1. CaV2As2 (space group P-3m1): PBE volume 20 Å^3/atom
2. TaTiRu3Co3 (space group P4mm): PBEsol volume 13 Å^3/atom
3. sphalerite ZnTe: PBE volume 30 Å^3/atom; vs expt.: volume = 28.22 Å³/atom (diffraction)
4. PtNiSi2 (space group Pmn2_1): PBEsol volume 13 Å^3/atom
5. LaY2 (space group P-6m2): PBEsol volume 32 Å^3/atom
6. V2NbB3 (space group P-3m1): r2SCAN volume 11 Å^3/atom
7. LuAlO3 (space group I4/mcm): PBE volume 10 Å^3/atom
8. CoCu3 (space group Fm-3m): EAM (force field) volume 12 Å^3/atom
9. AlIn3P2Sb2 (space group Fmm2): PET-MAD-S 1.6 (machine-learned potential) volume 29 Å^3/atom
10. TiGeO4 (space group Cmmm): PBEsol volume 10 Å^3/atom
11. SnO2 (space group P3_121): PET-MAD-S 1.6 (machine-learned potential) volume 17 Å^3/atom; vs expt.: SnO2 (P42/mnm): volume = 11.92 Å³/atom (diffraction)
12. HfTiN (space group Pmn2_1): PBE volume 14 Å^3/atom
13. LuNbO4 (space group Cmmm): r2SCAN volume 13 Å^3/atom
14. Cu2CdSnO4 (space group C2/m): MACE-MPA-0 (machine-learned potential) volume 15 Å^3/atom
15. rutile ZnF2 (space group P42/mnm): PET-OMAD-S (machine-learned potential) volume 12 Å^3/atom; vs expt.: volume = 11.56 Å³/atom (293 K, diffraction)
16. CrNbO4 (space group I-4m2): PBEsol volume 12 Å^3/atom